Calculated properties

| Formula | Space group | System | Functional | Remark | Result | experiment |
|---|---|---|---|---|---|---|
| CsNaCd2Sb2 | C2/m | - | PBEsol | - | cell volume per atom 31.5 Å3/atom | - |
| MoNi8 | I4/mmm, no. 139 | - | PBEsol+SOC | - | electronic DOS in a window of about ±0.2 eV centered on the Fermi energy 1.242 states/eV per atom | - |
| HfGeO4 | P4/nbm, no. 125 | point defect V_O^×, 48-atom supercell, elemental reference states | r²SCAN+D3(BJ) | - | defect formation enthalpy ΔHf 4.61 eV | - |
| Nb8RuAl3C4 | Imm2, no. 44 | point defect Ru_i^×, 32-atom supercell, elemental reference states | r²SCAN+SOC | doubtful: it includes the strain energy of another functional's geometry | defect formation enthalpy ΔHf 0.28 eV | - |
| orthorhombic CaZrO3 | - | - | HISS | - | computed largest energy gap near the Fermi level 6.599 eV; computed energy of the lowest unoccupied state relative to the highest occupied state 6.599 eV | - |
| GeSnSiC3 | P1, no. 1 | - | PBEsol | - | heat of formation 0.60 eV atom⁻¹ | - |
| Ti3Zn2O | P4132, no. 213 | - | HSE06 | - | electronic DOS in a window of about ±0.4 eV centered on the Fermi energy 0.651 states/eV per atom | - |
| PbSnO3 | C2/c, no. 15 | point defect N_O (site 1 of 3), 1 in every 24 substituted | r²SCAN+rVV10 | - | total spin moment per cell 1 Bohr magnetons; largest local spin magnetic moment μ_spin 0.613 Bohr magnetons | - |
| Ag3AsSe4 | Pmn21, no. 31 | point defect Bi_As, 1 in every 4 substituted | r²SCAN | - | computed largest energy gap near the Fermi level 0.885 eV; computed energy of the lowest unoccupied state relative to the highest occupied state 0.000 eV | - |
| SrMgZnGa2 | I-4m2 | (100) surface, 4.4 Å film | optB88-vdW | - | computed band gap 0.00 eV | - |
| KNa2YBr5Cl | P1, no. 1 | - | PET-MAD-S 1.6 (machine-learned potential) | - | arithmetic mean of the Voigt and Reuss shear moduli 6.03 GPa; aggregate Young's modulus Y (VRH) 16.15 GPa; highest phonon frequency at q = 0 for the cell used in the calculation 240.3 cm^-1; mixing enthalpy with respect to R3 KNa2YCl6 and R3 KNa2YBr6 -2.100 meV per atom; Poisson's ratio from the Hill-averaged bulk and shear moduli 0.338; polycrystalline longitudinal sound velocity 2.812 km s⁻¹ | - |
| RhNi5Cu6 | P2/m, no. 10 | - | PBEsol | - | heat of formation 0.07 eV atom⁻¹ | - |
| RuPb8 | P-62m, no. 189 | - | r²SCAN | - | electronic DOS in a window of about ±0.4 eV centered on the Fermi energy 0.519 states/eV per atom; arithmetic mean of the Voigt and Reuss shear moduli 8.99 GPa; aggregate Young's modulus Y (VRH) 25.28 GPa; second-order elastic constant C11 51.52 GPa; second-order elastic constant C12 38.12 GPa; second-order elastic constant C13 41.15 GPa | - |
| Cd2SSe | Pmmn | neutral Se-on-S antisite, 32-atom cell, from the pure elements | PBEsol | - | defect formation enthalpy ΔHf 0.19 eV | - |
| InGa5P6 | R3, no. 146 | - | HSE06 | - | computed largest energy gap near the Fermi level 2.013 eV; computed energy of the lowest unoccupied state relative to the highest occupied state 2.013 eV | - |
| Lu2Si2O7 | C2/m, no. 12 | point defect Te_Si, 1 in every 6 substituted | LC-ωPBE | - | computed largest energy gap near the Fermi level 10.14 eV; computed energy of the lowest unoccupied state relative to the highest occupied state 10.14 eV | undoped Lu2Si2O7 (C2/m): optical gap 7.15 eV (10 K, exciton peak in synchrotron VUV luminescence excitation) |
| FePtPdCu | I-4m2 | neutral Pd-on-Pt antisite, 32-atom cell, from the pure elements | LDA | doubtful: it includes the strain energy of another functional's geometry | defect formation enthalpy ΔHf 0.27 eV | - |
| YScO3 | Pmn21, no. 31 | - | mBEEF | doubtful: it includes the strain energy of another functional's geometry | mixing enthalpy with respect to Pnma Sc2O3 and Pnma Y2O3 31.21 meV per atom | - |
| ScZrSi | P31m, no. 157 | point defect Al_Si (next to 6 Sc and 3 Zr), 1 in every 18 substituted | r²SCAN+SOC | - | electronic DOS in a window of about ±0.4 eV centered on the Fermi energy 0.988 states/eV per atom | - |
| 2H-WSe2 | P63/mmc | - | DD-RSH-CAM | - | computed largest energy gap near the Fermi level 1.515 eV; computed energy of the lowest unoccupied state relative to the highest occupied state 1.515 eV | band gap 1.2 eV (2H) |
| Ta2WGe3Si3 | C2, no. 5 | (001) facet, slab thickness = 6.6 Å | PBEsol | - | computed band gap 0.00 eV | - |
| monoclinic In2Ge2O7 | - | - | HSE06 | - | a 6.684 Å; unit-cell parameter b 8.848 Å; length of lattice vector c 4.951 Å; mass per unit volume 5.660 g/cm^3; ⟨dNN⟩ 1.811 Å; β angle of the conventional unit cell 102.6 deg | a = 6.647, b = 8.773, c = 4.918 Å (300 K, X-ray diffraction, on the paper's own axes) |
| LuScCu2O2Se2 | P4mm | Sr substituting for Lu, 1 in 4 | r²SCAN+rVV10 | - | computed largest energy gap near the Fermi level 1.419 eV; computed energy of the lowest unoccupied state relative to the highest occupied state 0.000 eV | - |
| La6Ga2NO | I4/mmm, no. 139 | point defect Ce_La, 1 in every 18 substituted | r²SCAN | - | electronic DOS in a window of about ±0.4 eV centered on the Fermi energy 0.555 states/eV per atom; electron spin polarization in an energy window around EF 6.51 %; total spin moment per cell 0.990 Bohr magnetons; largest local spin magnetic moment μ_spin 0.913 Bohr magnetons | - |
| La2PtN2 | I4/mmm | - | MACE-MPA-0 (machine-learned potential) | - | second-order elastic constant C44 40.90 GPa; Poisson's ratio from the Hill-averaged bulk and shear moduli 0.296; polycrystalline longitudinal sound velocity 4.055 km s⁻¹; polycrystalline transverse sound velocity 2.182 km s⁻¹; ΘD (elastic) 276.8 K | - |
| ZrNi8Zn3 | P3m1, no. 156 | point defect Zr_Ni^× (site 2 of 4), 36-atom supercell | HSE12s | - | electronic DOS in a window of about ±0.4 eV centered on the Fermi energy 0.499 states/eV per atom | - |
| CoAuCu4Sn6 | C2/m | - | SevenNet-0 (machine-learned potential) | - | lowest optical-branch frequency at the BZ center (negative for an imaginary mode) 43.24 cm^-1 | - |
| MgRhSb | F-43m, no. 216 | (110) facet, slab thickness = 6.6 Å | PBEsol | - | WF 4.29 eV | - |
| Cs2RbCrF6 | Fm-3m | - | LDA+U | doubtful: it includes the strain energy of another functional's geometry | mixing enthalpy with respect to Fm-3m Rb3CrF6 and Fm-3m Cs3CrF6 -38.68 meV per atom | - |
| AgAuPdSn | F-43m, no. 216 | (110) facet, slab thickness = 9.2 Å | HSE06 | - | computed band gap 0.00 eV | - |
| EuGa | C2/m | (001) surface, 15.7 Å film | PBEsol | - | ⟨dNN⟩ 2.893 Å; distance between the top and bottom atomic planes of the slab 14.04 Å; minimum nearest-neighbour distance 2.613 Å | - |
| La2TaN3O | Immm, no. 71 | - | PBEsol | without LO-TO splitting | top zone-centre optical mode 659 cm^-1 | - |